Calculated properties

## Na$_2$Li [Cmcm, #63]
DFT-PBEsol results
theoretical density: 0.949 g/cm³
average nearest-neighbor distance ⟨d$_{NN}$⟩: 3.354 Å
unit-cell edge length a: 10.79 Å
lattice parameter b: 6.031 Å
cell length c: 5.695 Å
mean nearest-neighbour (NN) distance of sodium for a coordination number of 12: 3.538 Å

## ordered AlP$_{0.8}$As$_{0.2}$ [R3m, #160], (11$\bar{2}$0) surface, slab thickness = 7.9 Å
DFT-PBE results
CBM depth below vacuum: 4.32 eV

## FeB-type HfSi [Pnma, #62], Va$_{Si}^{0}$, supercell size: 32 atoms
DFT-PBEsol results
mean outward relaxation of the nearest neighbours around the defect: -0.028 Å
max. displacement of host atoms: 0.109 Å

## ordered In$_{0.75}$Ga$_{0.25}$Te [P$\bar{1}$, #2], (010) surface, slab thickness = 20.9 Å
DFT-PBEsol results
average nearest-neighbor distance ⟨d$_{NN}$⟩: 2.961 Å
vertical distance between the film's topmost and bottommost nuclei: 20.90 Å
smallest interatomic separation: 2.875 Å

## In4Te3 [R-3m], neutral In vacancy (next to 6 Te), 28-atom cell, In-rich
MACE-MPA-0 (machine-learned potential) results
defect formation energy: 0.34 eV

## TaN, slab model of the (10$\bar{1}$0) surface, t ≈ 8 Å, outermost Ta atoms replaced with V
DFT-PBEsol results
DOS near E$_F$ (about ±0.2 eV): 0.596 states/eV per atom
spin polarisation of the electronic states near the Fermi level: 14.67 %
maximum atom-resolved spin moment: 0.903 Bohr magnetons

## Hf4ZrSe10 [C2/m]
PET-OMAD-S+D3(BJ) (machine-learned potential) results
compression modulus: 43 GPa

## In3Sb3Se4S2Te3, sheet
DFT (LDA) results
remark: doubtful: it includes the strain energy of another functional's geometry
E$_{mix}$ (reference: InSbSe$_2$Te and InSbS$_2$Te sheets of the same type): 2.643 meV per atom

## PtS$_2$ [P$\bar{3}$m1, #164], P$_{S}$, (0001)-oriented, in-plane biaxial strain of -0.8%, 1 of 18 sites doped
PBE+D3(BJ) results
ΔE$_{sub}$: 0.31 eV

## AgAlSSe [Cc, #9]
DFT-PBE results
mean atomic volume: 23.4 Å^3/atom

## TiMo$_2$SiC$_4$ [P3m1, #156], Va$_{Mo}^{0}$ (site 3 of 4), supercell size: 48 atoms
DFT (LDA) results
DOS near E$_F$ (about ±0.4 eV): 0.362 states/eV per atom

## ordered AlSb$_{0.5}$As$_{0.5}$ [P$\bar{4}$m2, #115], Li$_{i}^{0}$, supercell size: 32 atoms
r²SCAN+D3(BJ)-ATM results
calculated largest spacing between adjacent energy levels near the Fermi level: 1.038 eV
calculated occupied-unoccupied gap: 0.000 eV

## L12 LaPd$_3$ [Pm$\bar{3}$m, #221], (111) surface, slab thickness = 4.9 Å
DFT-PBE results
specific surface energy: 1.00 J/m²

## W$_3$S$_5$Se [Cm, #8], ultrathin sheet, 2-layer stack
PET-OMAD-S+D3(BJ) (machine-learned potential) results
cleavage energy E$_{cl}$: 0.94 J/m²

## SnGeSi$_4$N$_8$ [Pm, #6], Va$_{Si}^{0}$ (site 1 of 4), supercell size: 28 atoms
DFT-r2SCAN results
net magnetic moment of the simulation cell (spin only): 4 Bohr magnetons
maximum atom-resolved spin moment: 0.632 Bohr magnetons

## Ge$_4$SiC [P3m1, #156], Ga$_{Ge}$ (site 4 of 4), substitution level 1/16
SevenNet-0 (machine-learned potential) results
ΔE$_{sub}$: 0.13 eV

## Ta$_2$VC$_3$ [I4/mmm, #139]
DFT (LDA) results
DOS near E$_F$ (about ±0.2 eV): 0.405 states/eV per atom

## LaYTe6 [Amm2], sheet, 2 layers
DFT-PBE results
DOS near E$_F$ (about ±0.2 eV): 0.244 states/eV per atom

## La$_3$Pt$_3$InGa$_2$ [Amm2, #38]
PET-MAD-S 1.6 (machine-learned potential) results
mean atomic volume: 22.6 Å^3/atom

## TiMo$_3$S$_8$ [P$\bar{6}$m2, #187], Va$_{Mo}^{0}$ (site 1 of 2), supercell size: 36 atoms
rev-vdW-DF2 results
mean outward relaxation of the nearest neighbours around the defect: 0.062 Å
max. displacement of host atoms: 0.144 Å

## In2PSb [R3m], Se substituting for Sb, 1 in 7
DFT-r2SCAN results
DOS near E$_F$ (about ±0.4 eV): 0.144 states/eV per atom

## In2TeSe [R3m]
PBE+D4 results
remark: doubtful: the gap is so narrow that the bands may be crossed or inverted
calculated VBM–CBM gap: 0.05 eV

## LiO [P$\bar{6}$2m, #189], Cl$_{O}$ (site 2 of 2), substitution level 1/18
DFT-PBEsol results
remark: doubtful
ΔE$_{sub}$: 1.84 eV

## FeB-type TiSi [Pnma], As substituting for Si, 1 in 16
DFT-PBE results
ΔE$_{sub}$: 0.35 eV

## rock salt ZnO
MACE-MPA-0+D3(BJ) (machine-learned potential) results
formation energy per atom: -1.48 eV atom⁻¹
measured: ZnO (wurtzite, P63mc): formation enthalpy -350 kJ/mol (300 K)

## Zn2TiO4 [P4122]
DFT-PBE results
unit-cell edge length a: 6.080 Å
cell length c: 8.491 Å
measured: a = 6.007, c = 8.415 Å (powder XRD)

## InGa2P3 [Imm2], (010) surface, 11.8 Å film
DFT-PBE results
ionization potential: 5.14 eV

## vacancy-ordered double perovskite Cs$_2$PbCl$_6$ [Fm$\bar{3}$m, #225], (110) surface, slab thickness = 7.7 Å
DFT-PBE results
CBM depth below vacuum: 5.74 eV

## GeCSi$_{10}$ [Cm, #8]
r²SCANh results
calculated VBM–CBM gap: 0.61 eV

## VMoS$_2$Te$_2$ [P$\bar{6}$m2, #187], As$_{S}$, 25% As substitution
PBE+D3(BJ) results
unit-cell edge length a: 3.329 Å
cell length c: 12.43 Å
average bond length at the dopant site (3 nearest neighbors): 2.545 Å
relative change in volume per atom: 1.102 %

## TaVH [Cm, #8], Nb$_{Ta}$ (3-fold site), 12.5% Nb substitution
DFT-PBEsol results
DOS near E$_F$ (about ±0.4 eV): 0.615 states/eV per atom

## diamond cubic Si [Fd-3m]
DFT-r2SCAN results
compression modulus: 97 GPa
measured: bulk modulus 100 GPa (cubic)